In experiments on Ta5As4 (I4/m), the volume is 18.29 Å³/atom (diffraction).
Q: What does r²SCAN+rVV10 give for Ta5As4 (I4/m)?
A: The volume is 18.3 Å^3/atom.

In the lab, RuP4 (P-1) shows a volume of 15.44 Å³/atom (diffraction).
Q: What does r2SCAN give for RuP4 (C2/c, No. 15)?
A: The volume is 15.6 Å^3/atom.

Task: estimate the r2SCAN result for CsMg6Al5Te14 (P1, No. 1).
Answer: volume 34.4 Å^3/atom

Q: What does r2SCAN give for Sc2RuZn3 (R-3m, No. 166)?
A: The volume is 16.2 Å^3/atom.

Q: What does r²SCAN+rVV10 give for Zn3SnGeTe5 (R3m, No. 160)?
A: The volume is 29.0 Å^3/atom.

Experimentally, LiAlO2 (P41212) has a volume of 10.43 Å³/atom (345 K, diffraction).
Q: What does r2SCAN give for α-LiAlO2 (R-3m)?
A: The volume is 8.0 Å^3/atom.

Q: What does r2SCAN give for MgHgAs8 (P21)?
A: The volume is 24.4 Å^3/atom.

Q: What does r2SCAN give for BiScCl6 (C2, No. 5)?
A: The volume is 30.4 Å^3/atom.

Task: estimate the r²SCAN+rVV10 result for Cs3In5Cl12 (Im-3m, No. 229).
Answer: volume 30.6 Å^3/atom

Task: estimate the r²SCAN+rVV10 result for CaBeI4 (Pnma, No. 62).
Answer: volume 37.1 Å^3/atom

Task: estimate the r²SCAN+rVV10 result for perovskite BaZrS3 (Pnma).
Answer: volume 24.9 Å^3/atom

Q: What does r²SCAN+rVV10 give for MgBeTe2 (I-42d, No. 122)?
A: The volume is 27.4 Å^3/atom.

Task: estimate the r2SCAN result for V4Be2C5 (R-3m, No. 166).
Answer: volume 8.4 Å^3/atom

Task: estimate the r²SCAN+rVV10 result for ordered SiTe0.5S0.5 (P2_1, No. 4).
Answer: volume 25.7 Å^3/atom

Q: What does r2SCAN give for BaPd2Ge2 (I4/mmm, No. 139)?
A: The volume is 22.3 Å^3/atom.

Q: What does r2SCAN give for Ba7Bi8O24 (R32)?
A: The volume is 16.5 Å^3/atom.

Q: What does r2SCAN give for SrLa2O2(O2)2 (C2/m, No. 12)?
A: The volume is 14.7 Å^3/atom.

Q: What does r²SCAN+U give for NaMoO2 (P-1, No. 2)?
A: The volume is 10.6 Å^3/atom.

Task: estimate the HSE06 result for WAl2C2 (P6_3/mmc, No. 194).
Answer: volume 11.6 Å^3/atom

Q: What does r2SCAN give for KGeB3 (Cmcm, No. 63)?
A: The volume is 14.0 Å^3/atom.

Q: What does r2SCAN give for PbDyBi3Si3O13 (P2_1, No. 4)?
A: The volume is 13.5 Å^3/atom.

Task: estimate the r²SCAN+rVV10 result for BeGeN2 (I-42d).
Answer: volume 9.2 Å^3/atom

Q: What does r2SCAN give for Ni2RhIr2 (Cmcm, No. 63)?
A: The volume is 12.8 Å^3/atom.

Q: What does HSE06 give for Ag2Be5S6 (P-4m2, No. 115)?
A: The volume is 15.1 Å^3/atom.

Task: estimate the r2SCAN result for CsSr2LaNi8P8 (P4/nmm).
Answer: volume 17.7 Å^3/atom

Task: estimate the r2SCAN result for BaTeF (Cmce, No. 64).
Answer: volume 29.0 Å^3/atom

Task: estimate the r²SCAN+U result for CuBeF4 (C2/c, No. 15).
Answer: volume 11.1 Å^3/atom

Q: What does r2SCAN give for Ca3AgSn3 (C2/m, No. 12)?
A: The volume is 28.0 Å^3/atom.

Q: What does rev-vdW-DF2 give for Sn4Te3 (R-3m, No. 166)?
A: The volume is 31.2 Å^3/atom.

As measured, ZrCoSn (P-62m) has a volume of 17.48 Å³/atom (diffraction).
Q: What does r2SCAN give for ZrCoSn (P-62m, No. 189)?
A: The volume is 17.6 Å^3/atom.

Q: What does r2SCAN give for Sr2La3B24H4 (I4/mmm)?
A: The volume is 10.4 Å^3/atom.

Experiment gives ZnF2 (P42/mnm) a volume of 11.56 Å³/atom (293 K, diffraction).
Task: estimate the r2SCAN result for PdF2-type ZnF2.
Answer: volume 10.5 Å^3/atom